[PET-OMat-S (machine-learned potential)] RhScBaO6 (space group P-31c), under biaxial strain of -2% in the (0001) plane: atomic volume = 15.7 Å³/atom
[SOGGA] AgCu5P (space group P4/mmm), +6.75% shear deformation between [110] and [001]: electronic DOS in a window of about ±0.2 eV centered on the Fermi energy = 0.342 states/eV per atom, strain energy = 8.832 meV atom⁻¹, shear stress σ_s = 3.265 GPa
[vdW-DF-cx] ZnCo (space group Pmmn): magnetization M = 0.60 μB per atom
[TPSS] Tl3AsSe3 (space group R3m), uniaxially strained by +1.5% along [1-100]: atomic volume = 29.7 Å³/atom; vs lab value: unstrained Tl3AsSe3 (R3m): volume = 28.50 Å³/atom (diffraction)
[rVV10] acetic acid (C2H4O2) (space group Pna21): atomic volume = 8.9 Å³/atom
[DFT (r2SCAN)] Tl2LiMnH6 (space group P-3m1), at 2 GPa: largest atomic spin magnetic moment = 1.680 Bohr magnetons, m_L (most magnetic element) = -0.018 Bohr magnetons
[DFT (PBEsol)] Mo6NbTaTi (space group P312), under biaxial strain of -1.5% in the (0001) plane: atomic volume = 15.6 Å³/atom
[DFT (PBEsol)] Pd4Cr3 (space group I4/mmm) (remark: doubtful): electronic DOS in a window of about ±0.2 eV centered on the Fermi energy = 1.294 states/eV per atom
[PET-OMat-S (machine-learned potential)] ZnPtHfMg (space group P-42m): formation energy from the elements = -0.62 eV/atom
[PET-OMat-S (machine-learned potential)] AgLiNi4Zr4 (space group P4/mnc): atomic volume = 16.7 Å³/atom
[DFT (PBEsol)] B5P2AsSb2 (space group Imm2): lowest ω_opt(Γ) (< 0 if imaginary) = 97.90 cm^-1
[DFT (r2SCAN)] AlNiMg2 (space group P63/mmc), uniaxially strained by +0.75% along [1-100]: electronic DOS in a window of about ±0.2 eV centered on the Fermi energy = 0.333 states/eV per atom, strain energy = 0.317 meV atom⁻¹, uniaxial stress (tension positive) = 0.755 GPa
[r²SCAN+D3(BJ)] C2F6Hg2O6S2 (space group P-1), at 1.5 GPa (remark: without LO-TO splitting): maximum zone-center phonon frequency (no LO-TO splitting) = 1267 cm^-1
[hybrid DFT (HSE06)] Al5CoPt4 (space group P4/mmm): magnetization M = 0.12 μB per atom
[MACE-MPA-0 (machine-learned potential)] Ni2PdRhGe2 (space group P4mm), uniaxially strained by -0.75% along [100]: strain energy = 0.138 meV atom⁻¹, uniaxial stress (tension positive) = -0.440 GPa
[PET-OMat-S (machine-learned potential)] ordered Cd0.25Hg0.25Zn0.5Te (space group Pm), +2.4% biaxial strain parallel to (001), zero out-of-plane strain: strain energy = 9.877 meV atom⁻¹, average in-plane normal stress (+ tensile, − compressive) = 1.888 GPa
[DFT (r2SCAN)] Ti2HfB4 (space group Immm): computed E_gap = 0.00 eV
[AM05] Sn3SeTe2 (space group I4/mmm), under 4 GPa pressure: computed E_gap = 0.00 eV
[vdW-DF2] Hf2AlN (space group R3m): formation energy from the elements = -1.01 eV/atom
[r²SCAN+D3(BJ)-ATM] Cu3LaO4 (space group Pm-3n), under 8 GPa pressure: atomic volume = 11.2 Å³/atom
[hybrid DFT (HSE06)] Be2Hg2MgSe5 (space group I-4m2): formation energy from the elements = -0.70 eV/atom
[HSE06+D3(BJ)] AgS2TaO7 (space group Cmcm): computed lowest direct bandgap = 3.598 eV, median optical transition energy E_med = 9.296 eV
[DFT (r2SCAN)] GdScCu4 (space group Pmna): magnetization M = 1.25 μB per atom
[hybrid DFT (HSE06)] Pb2BaTe3 (space group P-3m1), under biaxial strain of +0.5% in the (0001) plane: atomic volume = 37.6 Å³/atom
[LDA (VWN)] TiZr4LuGe4 (space group P4/m): electronic DOS in a window of about ±0.2 eV centered on the Fermi energy = 0.965 states/eV per atom
[hybrid DFT (HSE06)] GaAlS2Se (space group Cm): computed E_gap = 2.08 eV
[TM] Al2CuNi (space group P4/mmm): electronic DOS in a window of about ±0.2 eV centered on the Fermi energy = 0.238 states/eV per atom, mean magnitude of the group velocity on the Fermi surface = 8.819 10⁵ m/s
[DFT (PBEsol)] TaAlBa2O6 (space group Fm-3m): Voigt–Reuss–Hill shear modulus = 105.1 GPa, Young's modulus (Voigt–Reuss–Hill average) = 262.9 GPa, isotropic Poisson ratio (VRH) = 0.251, v_L (polycrystal) = 6.419 km s⁻¹, polycrystalline transverse sound velocity = 3.700 km s⁻¹
[HSEsol] Ir6VTi (space group P-6m2), under 5 GPa pressure: atomic volume = 13.4 Å³/atom
[hybrid DFT (HSE06)] Y2SiCrO8 (space group I-4): atomic volume = 11.3 Å³/atom
[DFT-LDA] V2MoGe (space group Ama2), on the lattice of V2MoSi: electronic DOS in a window of about ±0.2 eV centered on the Fermi energy = 0.708 states/eV per atom
[DFT (PBEsol)] Pt9MnHf2 (space group P4/mmm): magnetization M = 0.37 μB per atom